Calculated properties

Formula & Symmetry & Case & Method & Remark & Result & observed \\
\hline
Li$_{2}$PdTeO$_{6}$ & #146 & V$_\text{Pd}$ (q = 0), 40-atom supercell & M06-SX & - & computed largest energy gap near the Fermi level 3.133 eV; computed highest occupied to lowest unoccupied eigenvalue gap 0.368 eV & - \\
ullmannite-type IrSbSe & - & Ge$_\text{Sb}$, substituted fraction x = 1/8 & HSE06 & - & computed largest energy gap near the Fermi level 1.826 eV; computed highest occupied to lowest unoccupied eigenvalue gap 0.000 eV & - \\
PoSbBr & #156 & - & r²SCAN+rVV10 & - & computed largest energy gap near the Fermi level 0.493 eV; computed highest occupied to lowest unoccupied eigenvalue gap 0.493 eV & - \\
orthorhombic magnesium germanium nitride & #33 & As$_\text{N}$ (site 2 of 2), substituted fraction x = 1/16 & HSE06 & - & computed largest energy gap near the Fermi level 3.111 eV; computed highest occupied to lowest unoccupied eigenvalue gap 3.111 eV & MgGeN2 (Pna21): band gap = 4.28 eV (film, optical transmittance) \\
RbPO$_{3}$ (rubidium metaphosphate) & #14 & - & RS-DDH & - & computed largest energy gap near the Fermi level 9.432 eV; computed highest occupied to lowest unoccupied eigenvalue gap 9.432 eV & - \\
BaTiO$_{3}$ (barium titanate) & #38 & Cd$_\text{Ti}$, 25% Cd doping & HSE06 & doubtful: the cell isn't fully relaxed & computed largest energy gap near the Fermi level 3.807 eV; computed highest occupied to lowest unoccupied eigenvalue gap 0.000 eV; net μ$_{spin}$ per cell 0.500 Bohr magnetons; largest local magnetic moment (spin contribution) 0.095 Bohr magnetons & undoped BaTiO3 (tetragonal, P4mm): band gap = 3.3 eV \\
Ba$_{3}$Sc$_{2}$Cu$_{2}$O$_{5}$S$_{2}$ & #139 & - & HSEsol & - & computed largest energy gap near the Fermi level 2.901 eV; computed highest occupied to lowest unoccupied eigenvalue gap 2.901 eV & band gap = 3.24 eV (powder, diffuse reflectance) \\
YSc2InN4 & C2/m & - & HSE06 & - & computed largest energy gap near the Fermi level 1.814 eV; computed highest occupied to lowest unoccupied eigenvalue gap 1.814 eV & - \\